Computed values

Within WC, MgInIBrCl in No. 47 is found to have a mean atomic volume of 29.4 Å³ per atom.
YZnSbO in No. 166 was studied in rMS-RPBEl, where its mean atomic volume equals 20.2 Å³ per atom.
AuSbS3 in No. 36 was studied in r2SCAN+D3(BJ), where its mean atomic volume equals 24.4 Å³ per atom.
Pt2NiCuAl2 in No. 160 was studied in PET-OMat-S (machine-learned potential), where its mean atomic volume equals 16.5 Å³ per atom.
Within SevenNet-l3i5 (machine-learned potential), CaAuAs in P63mc is found to have a mean atomic volume of 22.9 Å³ per atom.
Ga4Al2AsSb5 in No. 156 was studied in vdW-DF-cx, where its mean atomic volume equals 28.6 Å³ per atom.
ordered Ba0.5Sr0.5SO4 in No. 148 was studied in DFT (PBEsol), where its mean atomic volume equals 14.4 Å³ per atom.
Within MACE-MPA-0 (machine-learned potential), Zn2GaAl in C2/m (remark: doubtful: it relaxed to a cell whose proportions differ from the given one's by over 8%) is found to have a mean atomic volume of 16.5 Å³ per atom.
Ge9C in No. 160 was studied in HSE06 hybrid DFT, where its mean atomic volume equals 20.8 Å³ per atom.
Within PET-OMat-S (machine-learned potential), ZrSn3S6Se2 in No. 12 is found to have a mean atomic volume of 25.2 Å³ per atom.
Within DFT (PBEsol), dolomite CaMgC2O6 in No. 148 (+0.5% uniaxial strain along [0001]) is found to have a mean atomic volume of 10.7 Å³ per atom. Experiment gives unstrained CaMgC2O6 (R-3) a volume of 10.67 Å³/atom (297 K, diffraction).
alpha-AgGaO2 in R-3m was studied in WC, where its mean atomic volume equals 12.1 Å³ per atom. When AgGaO2 (Pna21) is measured, the volume is 13.59 Å³/atom (293 K, diffraction).
SnPSe in Immm was studied in DFT (PBEsol), where its mean atomic volume equals 24.4 Å³ per atom.
Within PET-OMAD-S (machine-learned potential), YScP2 in No. 123 is found to have a mean atomic volume of 20.2 Å³ per atom.
Within DFT (PBEsol), Cr2In in No. 139 is found to have a mean atomic volume of 14.1 Å³ per atom.
TiAuB in P-3m1 was studied in mBEEF, where its mean atomic volume equals 12.8 Å³ per atom.
Within EAM (force field), ordered Mo0.5W1.5Ta in No. 38 is found to have a mean atomic volume of 16.4 Å³ per atom.
In3Al4P4As3 in No. 160 was studied in r2SCAN+rVV10, where its mean atomic volume equals 23.5 Å³ per atom.
Within r2SCAN meta-GGA, CaMnRhAs2 in No. 22 is found to have a mean atomic volume of 17.5 Å³ per atom.
P2O2Se in I4/mmm was studied in MS2, where its mean atomic volume equals 12.4 Å³ per atom.
Within r2SCAN+rVV10, Pb2O3 in P21/c is found to have a mean atomic volume of 15.3 Å³ per atom. Experimentally, it has a volume of 15.28 Å³/atom (diffraction).
Within r2SCAN+rVV10, ScAuCu in No. 63 is found to have a mean atomic volume of 17.0 Å³ per atom.
B11 TiAu in No. 129 was studied in r2SCAN meta-GGA, where its mean atomic volume equals 16.9 Å³ per atom. Experiment gives TiAu (Pm-3m) a volume of 17.23 Å³/atom (diffraction).
Within HSE06 hybrid DFT, In3Se2S2 in C2/m (-1.5% biaxial strain in the (001) plane) is found to have a mean atomic volume of 23.5 Å³ per atom.
Cs2Na2HgP2 in No. 166 was studied in PET-OMat-S+D3(BJ) (machine-learned potential), where its mean atomic volume equals 34.8 Å³ per atom.
CaMgAu2Al in No. 119 was studied in PBEsol+D3, where its mean atomic volume equals 20.4 Å³ per atom.
α-PbO2 in No. 60 was studied in PET-OMAD-S+D3(BJ) (machine-learned potential), where its mean atomic volume equals 13.5 Å³ per atom. When it is measured, the volume is 13.49 Å³/atom (diffraction).
Within PET-OMat-S (machine-learned potential), SrCaRh3Zn in No. 160 is found to have a mean atomic volume of 18.9 Å³ per atom.
Within PET-OMAD-S (machine-learned potential), MgCdZnSe2S in No. 5 is found to have a mean atomic volume of 24.3 Å³ per atom.
Hf4WCr in No. 123 was studied in HSE06 hybrid DFT, where its mean atomic volume equals 20.4 Å³ per atom.
Within HSE06 hybrid DFT, CsRbPtC2 in No. 156 is found to have a mean atomic volume of 28.2 Å³ per atom.
InGa5As6 in P31m (-1.5% uniaxial strain along [11-20]) was studied in HSE06 hybrid DFT, where its mean atomic volume equals 23.6 Å³ per atom.